Computed values

r²SCAN gives GeAlGaO4 (space group Cc) an enthalpy of formation of -2.19 eV/atom. SOGGA predicts that SnPAsO6 (space group P312) has an enthalpy of formation of -1.61 eV/atom. AM05 predicts that Ba4ZnCd (space group Cmmm) (remark: doubtful: it includes the strain energy of another functional's geometry) has an enthalpy of formation of -0.14 eV/atom. r²SCAN predicts that AgIrBa2C (space group P4/mmm) has an enthalpy of formation of -0.25 eV/atom. LDA gives Y4ScInN6 (space group Pm) (remark: doubtful: it includes the strain energy of another functional's geometry) an enthalpy of formation of -1.80 eV/atom. LAK gives hexagonal Ta2N (space group P-31m) an enthalpy of formation of -0.96 eV/atom. In experiments on it, the formation enthalpy is -270.7 kJ/mol, or -0.9352 eV/atom (298.15 K, combustion bomb calorimetry). WC gives Hf3CO2 (space group I4/mmm) (remark: doubtful: it includes the strain energy of another functional's geometry) an enthalpy of formation of -1.89 eV/atom. r2SCAN+rVV10 gives Pb2P2Te5 (space group P-3m1) an enthalpy of formation of -0.04 eV/atom.